Computed values

Calculations on Nb4SO7 (R3) with DFT (r2SCAN) yield a V/N of 11.3 Å3/atom.
Calculations on BaMg3Ge8O20 (Pm, No. 6) with rigid-ion Morse (force field) yield a V/N of 11.0 Å3/atom.
With MS-B86bl, we obtain for TiCrP (P-62m, No. 189) ((0001) biaxial strain, ε = +1.6%) a V/N of 12.9 Å3/atom. In the lab, unstrained TiCrP (P-62m) shows a volume of 12.96 Å³/atom (diffraction).
With DFT (r2SCAN), we obtain for In5Ga2SbN8 (P3m1, No. 156) a V/N of 14.9 Å3/atom.
Calculations on Cu3Co5O8 (C2/m, No. 12) with PBE+U yield a V/N of 10.1 Å3/atom.
Calculations on AlAu3O6 (C2/m, No. 12) (-1% axial strain in the [010] direction) with DFT (r2SCAN) (remark: doubtful: two programs disagree under PBEsol) yield a V/N of 12.2 Å3/atom.
With DFT (LDA), we obtain for CuAl2-type AgIn2 (+1.5% axial strain in the [001] direction) a V/N of 21.1 Å3/atom. Measurements on unstrained AgIn2 (I4/mcm) find a volume of 22.17 Å³/atom (diffraction).
With hybrid DFT (HSE06), we obtain for ZnSiP2 (Pna21) (+0.75% uniaxial strain along [100]) a V/N of 19.1 Å3/atom.
Calculations on La2PdCuO6 (R-3, No. 148) ((0001) biaxial strain, ε = +2%) with DFT (r2SCAN) yield a V/N of 12.4 Å3/atom.
Calculations on Ag3HfCl7 (Cm, No. 8) with SevenNet-l3i5 (machine-learned potential) (remark: doubtful: it relaxed to a cell whose proportions differ from the given one's by over 8%) yield a V/N of 31.5 Å3/atom.
With DFT (PBEsol), we obtain for Ca2RuCoSn4 (Amm2, No. 38) ((001) biaxial strain, ε = +1.5%) a V/N of 21.6 Å3/atom.
Calculations on Cs2GeF6 (Fm-3m, No. 225) with DFT (r2SCAN) yield a V/N of 19.9 Å3/atom. As measured, Cs2GeF6 (Fm-3m) has a volume of 20.18 Å³/atom (diffraction).